DFT results

r2SCAN run on monoclinic C4Ti2WZr in C2/m, no. 12 finished: V/N = 10.8 Å³ per atom
LDA run on orthorhombic AsKLi2 in Pmmn, no. 59 finished: V/N = 21.7 Å³ per atom
HSE06 run on trigonal Ba2Nb4O15Pb2Sr in P3m1, no. 156 finished: V/N = 13.8 Å³ per atom
r2SCAN run on Hf2Nb3TiC6 in C2/m finished: V/N = 11.5 Å³ per atom
BEEF-vdW run on Au4Ag2Sn3 in C2/m finished: V/N = 21.8 Å³ per atom
PBEsol run on orthorhombic ordered Al0.2In0.8P0.6Sb0.4 in Imm2, no. 44 finished: V/N = 27.5 Å³ per atom
PBEsol run on cubic FeInRh2 in Fm-3m, no. 225 finished: V/N = 14.6 Å³ per atom
SG4 run on tetragonal BaCo2P4 in I4/mmm, no. 139 finished: V/N = 16.6 Å³ per atom
HSE06 run on tetragonal Ag8Sn in I4/mmm, no. 139 finished: V/N = 18.3 Å³ per atom
SevenNet-0 (machine-learned potential) run on tetragonal AlCu3Ni4 in I4/mmm, no. 139 finished: V/N = 11.4 Å³ per atom
PBEsol run on monoclinic Ba2BiSb3 in C2/m, no. 12 finished: V/N = 32.6 Å³ per atom
r2SCAN+SOC run on monoclinic zirconium digermanide in P21/m, no. 11 finished: V/N = 18.2 Å³ per atom; vs expt.: ZrGe2 (Cmcm): volume 17.78 Å³/atom (diffraction)
PET-OMat-S (machine-learned potential) run on tetragonal C2HfTa in P4/nmm, no. 129 finished: V/N = 11.8 Å³ per atom
r2SCAN+SOC run on orthorhombic MoTaV in Imma, no. 74 finished: V/N = 15.9 Å³ per atom
LDA run on hexagonal Cu2Sn3 in P63/mmc, no. 194 finished: V/N = 19.8 Å³ per atom
PET-MAD-S 1.6 (machine-learned potential) run on In3PAs2 in Imm2 finished: V/N = 27.5 Å³ per atom
MACE-MPA-0 (machine-learned potential) run on BaSr3Au8Al4Sn4 in I4mm finished: V/N = 24.2 Å³ per atom
PBEsol run on Hf5Nb3In4 in Cm (remark: doubtful: it relaxed to a cell whose proportions differ from the given one's by over 8%) finished: V/N = 20.1 Å³ per atom
r2SCAN run on orthorhombic Li2O6RuSn in Pnn2, no. 34 finished: V/N = 10.8 Å³ per atom
BEEF-vdW run on monoclinic Os3Pd4 in C2/m, no. 12 finished: V/N = 15.0 Å³ per atom
EAM (force field) run on tetragonal MgTi2Zr3 in P4/mmm, no. 123 finished: V/N = 20.9 Å³ per atom
PBEsol run on monoclinic Ag3Al8Cu2Ni in Pm, no. 6 finished: V/N = 14.8 Å³ per atom
r2SCAN+SOC run on rhombohedral AlCaPtSr in R3m, no. 160 finished: V/N = 31.7 Å³ per atom
EAM (force field) run on rhombohedral Au3Cu in R-3m, no. 166 finished: V/N = 15.4 Å³ per atom; vs expt.: Au3Cu (Pm-3m): volume 17.07 Å³/atom (diffraction)
PBEsol+D3(BJ) run on orthorhombic Cu2MgS2Se2Si in Fmm2, no. 42 finished: V/N = 19.3 Å³ per atom
r2SCAN run on LaPdSi in P63/mmc finished: V/N = 22.6 Å³ per atom
MACE-MPA-0 (machine-learned potential) run on rhombohedral magnesium cyanamide in R-3m, no. 166 finished: V/N = 11.5 Å³ per atom
PET-OMat-S (machine-learned potential) run on orthorhombic CuIr2Ni in Pmm2, no. 25 finished: V/N = 13.1 Å³ per atom
PBEsol run on monoclinic Br3NY2 in C2/m, no. 12 finished: V/N = 26.0 Å³ per atom
TM run on orthorhombic GaIn5P3Sb3 in Pmm2, no. 25 finished: V/N = 28.7 Å³ per atom
PET-MAD-S 1.6 (machine-learned potential) run on trigonal AgAu3Bi2In2Sn2 in P3m1, no. 156 finished: V/N = 28.1 Å³ per atom
PET-MAD-S 1.6 (machine-learned potential) run on tetragonal CuGaPd in I4mm, no. 107 finished: V/N = 13.5 Å³ per atom